Compound, Space group, Case, experiment, Theory, Remark, Result
InAlN₂, P3m1, -1% strain applied along the [0001] axis, -, PBE, without LO-TO splitting, highest zone-center phonon 700 cm-1
Al₄Sb₃As, P4̄3m, -, -, PBE+D3(BJ), -, hole mass (harmonic mean over directions) 0.183 m_e
Be₂TaScSn₂, P3̄m1, P = 4 GPa, -, rSCAN, -, theoretical band gap 0.00 eV
HfTi₃CN, Amm2, -1% strain applied along the [100] axis, -, PBEsol, -, lattice constant a 3.087 Å; lattice constant b 6.994 Å; lattice constant c 7.305 Å; density 7.331 g/cm³; mean distance to the nearest neighbour 2.102 Å; shortest distance from C to its first shell of neighbours 2.086 Å
PtNiGe₂, Pmn2₁, -3% strain applied along the [010] axis, -, PBEsol, -, longest distance from Pt to its first shell of neighbours 2.934 Å; mean transverse strain 1.309 %
hexagonal diamond Sn, P6₃/mmc, "(112̄0) biaxial strain, ε = -2%", -, PBE, -, "density of states within about 0.2 eV of the Fermi level 0.056 states/eV per atom; energy relative to the unstrained cell 7.269 meV/atom; mean in-plane stress, positive in tension -1.577 GPa"
PbAl₂ZrO₆, P4/mmm, -, -, PBEsol, -, lowest optical phonon at the zone centre (negative if imaginary) -250.2 cm⁻¹
In₄GaP₃As₂, R3m, -, -, PBE, -, formation energy -0.25 eV/atom
SnSi₅Ge₆, P3m1, "(0001) biaxial strain, ε = -3%", -, r2SCAN, -, "energy relative to the unstrained cell 24.70 meV/atom; mean in-plane stress, positive in tension -6.304 GPa"
Pb₂RuTaO₆, Pmm2, -, -, rev-vdW-DF2, -, magnetic moment 0.09 μB/atom
WMo2O6, P3m1, -, -, rev-vdW-DF2, -, volume 11.4 Å³/atom
GeSi2O6, C2, -2% biaxial strain in the (001) plane, -, PBEsol, -, "energy relative to the unstrained cell 3.135 meV/atom; mean in-plane stress, positive in tension -1.606 GPa"
BaSnF₆, R3̄, -, -, MACE-MPA-0 (machine-learned potential), doubtful, volume 24.7 Å³/atom
WO₃, Cmcm, +2.4% strain applied along the [001] axis, unstrained WO3 (P21/c): density 7.16 g/cm³ (specific gravity), r2SCAN, -, lattice constant a 5.429 Å; lattice constant b 5.460 Å; lattice constant c 7.660 Å; density 6.782 g/cm³; mean distance to the nearest neighbour 1.827 Å; shortest distance from W to its first shell of neighbours 1.793 Å
BaCuSF, P4/nmm, -, -, LDA, without LO-TO splitting, highest zone-center phonon 312 cm-1
Ba₃ZrTi₂O₉, Pmm2, "(001) biaxial strain, ε = +1.2%", -, r2SCAN, -, electron effective mass 0.84 m_e
Hf₂TiO₆, Immm, -, -, TPSS, -, theoretical band gap 1.73 eV
ScBN2, P3m1, on the lattice of InBN2, -, r2SCAN, -, hole mass (harmonic mean over directions) 0.963 m_e
orthorhombic tridymite (SiO₂), C222₁, -, "SiO2 (P42/mnm): optical gap 8.75 eV (single crystal, 290 K, optical absorption threshold)", r2SCAN, -, theoretical smallest direct gap 6.170 eV
RuGe, Pm3̄m, +2.4% strain applied along the [001] axis, "unstrained RuGe (B20 cubic, P213): band gap 0.15 eV (ceramic, electrical resistivity)", PBE, -, theoretical band gap 0.00 eV
CsY₂CAs, P4mm, "(001) biaxial strain, ε = +0.5%", -, PBE, -, lattice constant a 4.820 Å; lattice constant c 7.601 Å; density 3.739 g/cm³; mean distance to the nearest neighbour 2.747 Å; shortest distance from Cs to its first shell of neighbours 3.438 Å; longest distance from Cs to its first shell of neighbours 3.438 Å
PdCoOS, R3m, -, -, PBEsol, -, lattice constant a 3.017 Å; lattice constant c 19.07 Å; density 7.072 g/cm³; mean distance to the nearest neighbour 2.016 Å; shortest distance from O to its first shell of neighbours 1.980 Å; longest distance from O to its first shell of neighbours 2.002 Å
ScPtCu₄, F4̄3m, -, -, LDA, -, formation energy -0.42 eV/atom
O3-type NaCrS2, R-3m, -, "volume 17.67 Å³/atom (4 K, diffraction)", PBE, -, volume 18.1 Å³/atom
IrCo₃GeSi₃, R3, P = 10 GPa, -, r2SCAN, without LO-TO splitting, highest zone-center phonon 439 cm-1
Li₂TaSbO₆, P4/m, -, -, PBEsol, doubtful: it includes the strain energy of another functional's geometry, formation energy -2.13 eV/atom
PtRuNi₂Si₄, Pm, -, -, r2SCAN, doubtful: it includes the strain energy of another functional's geometry, formation energy -0.59 eV/atom
TaSnTe4, -, sheet, -, r2SCAN, -, density of states within about 0.2 eV of the Fermi level 0.286 states/eV per atom
antiperovskite Ti₃InC, Pm3̄m, -, -, r2SCAN, doubtful: it includes the strain energy of another functional's geometry, formation energy -0.66 eV/atom
HfNbTi₂O₈, Cm, "(001) biaxial strain, ε = +1.5%", -, PBEsol, -, lattice constant a 12.80 Å; lattice constant b 3.926 Å; lattice constant c 6.612 Å; density 5.187 g/cm³; mean distance to the nearest neighbour 1.910 Å; shortest distance from O to its first shell of neighbours 1.788 Å
NiCu, Pmmn, -, -, LAK, doubtful: it includes the strain energy of another functional's geometry, energy relative to the P-6m2 order -14.12 meV/atom
ZrGe₂O, Cmmm, -, -, PBEsol, -, formation energy -0.87 eV/atom